Calculated properties

tetragonal rutile SnO2, -3% biaxial strain in the (110) plane; GGA-PBEsol; computed smallest direct gap 1.468 eV [experiment: unstrained SnO2 (rutile, P42/mnm): band gap 3.8 eV (powder, UV-vis-NIR diffuse reflectance)]
In2STe2 in I41md; MS-PBEl; computed smallest direct gap 1.317 eV
Pb2Sn2S3Se in R3m; HSE06; computed smallest direct gap 0.248 eV
ordered Rb0.75K0.25I in Cmmm, -3% biaxial strain in the (001) plane; r²SCANh; computed smallest direct gap 5.021 eV
SrInGaSnO6 in R3; HSE06; computed smallest direct gap 3.522 eV; hole mass (harmonic mean over directions) 2.322 m_e
AlP in P4_2/mnm, -1.5% biaxial strain in the (100) plane; RS-DDH; computed smallest direct gap 2.848 eV [experiment: unstrained AlP (F-43m): smallest direct gap 3.6 eV (298 K)]
Cs2ZrSe3 in Cmcm; DD-r²SCANH; computed smallest direct gap 3.078 eV
Zr3PtSe8 in P-3m1, at 1.5 GPa; r²SCAN+rVV10 (remark: doubtful: the gap is so narrow that the bands may be crossed or inverted); computed smallest direct gap 0.841 eV
BiSbSTeSe in Cm, +1% biaxial strain in the (100) plane; B1WC; computed smallest direct gap 0.694 eV
CaPbSe2 in R-3m; r²SCAN; computed smallest direct gap 1.830 eV
Ba4BiAsO8 in Cmmm, +1.5% uniaxial strain along [100]; HSE06; computed smallest direct gap 3.047 eV; energy relative to the unstrained cell 1.451 meV/atom; uniaxial stress, positive in tension 1.854 GPa
Sr2Sc3InO8 in Cm, +0.75% biaxial strain in the (100) plane; HSE06; computed smallest direct gap 4.803 eV; energy relative to the unstrained cell 1.234 meV/atom; mean in-plane stress, positive in tension 2.047 GPa
Mg5CdZn2O8 in P4/mmm, at 5 GPa; r²SCAN+D3(BJ); computed smallest direct gap 3.547 eV
Rb3VO4 in I-42m; r²SCANh; computed smallest direct gap 4.646 eV
Ba2ZnO2Br2 in C2/m; r²SCAN; computed smallest direct gap 4.522 eV
half-Heusler NbIrGe, -3% uniaxial strain along [111]; HSE06; computed smallest direct gap 1.837 eV